Computed values

OFR2 predicts that rhombohedral WNb2Hf2C5 (R3m, No. 160) (R3m site ordering, fraction of unlike pairs = 10%) has a calculated band-gap energy of 0.00 eV.
HSE06 gives tetragonal ZnHgPbTe3 (I4mm, No. 107) (at 2 GPa) a calculated band-gap energy of 0.00 eV.
rVV10 predicts that triclinic C6H8Br4Hg2N2 (P-1, No. 2) (in the unit cell of C6H8Cl4Hg2N2) has a bulk modulus K of 25 GPa.
LDA predicts that tetragonal Al2RhRu2Mo (P4mm, No. 99) has a density of states N(E) averaged over approximately EF ± 0.2 eV of 0.578 states/eV per atom.
r2SCAN predicts that rhombohedral Al4CuNi2 (R3m, No. 160) has a formation energy of -0.18 eV per atom.
PET-OMAD-S (machine-learned potential) predicts that Ti3Si5C8 (P3m1) has a volume of 11.3 A^3/atom.
PET-OMat-S (machine-learned potential) gives trigonal GaVMoC (P-3m1, No. 164) an elastic stiffness constant C44 of 130.9 GPa, a VRH Poisson's ratio of 0.242, a polycrystalline longitudinal elastic wave velocity vl of 6.411 km/s, a vt (polycrystal) of 3.742 km/s and a Debye temperature ΘD from the average sound velocity of 529.1 K.
r²SCANh predicts that rhombohedral diantimony tritelluride (Sb2Te3) (R-3c, No. 167) has a volume of 35.9 A^3/atom. In the lab, Sb2Te3 (R-3m) shows a volume of 31.24 Å³/atom (diffraction).
OFR2 predicts that tetragonal MoPbF6 (I4/m, No. 87) has a density of states N(E) averaged over approximately EF ± 0.2 eV of 0.867 states/eV per atom, a spin polarisation in the vicinity of the Fermi level of 100 % and a maximum local spin moment of 1.698 μ_B.
HSE06+D3(BJ) predicts that C18H14O2S2 (P-1) (at 4 GPa) has a volume of 8.6 A^3/atom. Experiment gives C18H14O2S2 (P-1) at ambient pressure a volume of 10.94 Å³/atom (293 K, diffraction).
rVV10 predicts that monoclinic C5H10N2O5 (C2/c, No. 15) (at 1.5 GPa) has a longest N–neighbour distance in the first coordination sphere of 1.027 Å and a volume strain εV of -6.555 %.
PET-OMat-S (machine-learned potential) gives tetragonal Ga4Ca5Ge (P4/mmm, No. 123) (remark: doubtful: it relaxed to a cell whose proportions differ from the given one's by over 8%) a bulk modulus K of 38 GPa.
HSE06 gives rhombohedral PtSrSb2O6 (R3, No. 146) a calculated band-gap energy of 2.52 eV.
LDA+U predicts that CuSc2AlO5 (P3m1) has a volume of 10.7 A^3/atom.
PBEsol gives CsZnAs3O6 (R3) a volume of 18.2 A^3/atom.
optB88-vdW predicts that cubic NbTaCaBaO6 (F-43m, No. 216) (under uniaxial strain of +3% in the [001] direction, other dimensions fixed) has a density of states N(E) averaged over approximately EF ± 0.2 eV of 0.295 states/eV per atom, an elastic strain energy of 11.75 meV/atom and a uniaxial stress (+ tensile, − compressive) of 9.042 GPa.
mBJ predicts that monoclinic ZnHg5S4TeSe (Pm, No. 6) has a calculated minimum direct band gap of 0.274 eV.
r²SCAN+SOC gives tetragonal TaHf4C5 (I4/m, No. 87) a formation energy of -1.09 eV per atom.
r²SCAN+SOC gives rhombohedral AuPrO3 (R-3c, No. 167) a density of states N(E) averaged over approximately EF ± 0.2 eV of 0.654 states/eV per atom, a maximum local spin moment of 1.770 μ_B and a largest absolute orbital contribution to an atom's magnetic moment of 0.235 μ_B.
r2SCAN gives beta-NaC2N3 (in the unit cell of AgC2N3) (remark: doubtful) a directional harmonic mean hole mass ⟨1/mh*⟩⁻¹ of 2.939 m0.
OFR2 gives Au8Ag3 (C2/m) (remark: doubtful: it includes the strain energy of another functional's geometry) a formation energy of -0.05 eV per atom.
rev-vdW-DF2 predicts that trigonal Hf3S2Te4 (P3m1, No. 156) has a density of states N(E) averaged over approximately EF ± 0.2 eV of 0.241 states/eV per atom.
r²SCAN+D3(BJ) predicts that orthorhombic tellurium(IV) oxide (TeO2) (Ima2, No. 46) (remark: doubtful) has an electron effective mass m* of 0.52 m0.
r²SCAN+D3(BJ) gives trigonal Cu2MgCaP2 (P-3m1, No. 164) a density of states N(E) averaged over approximately EF ± 0.2 eV of 0.054 states/eV per atom.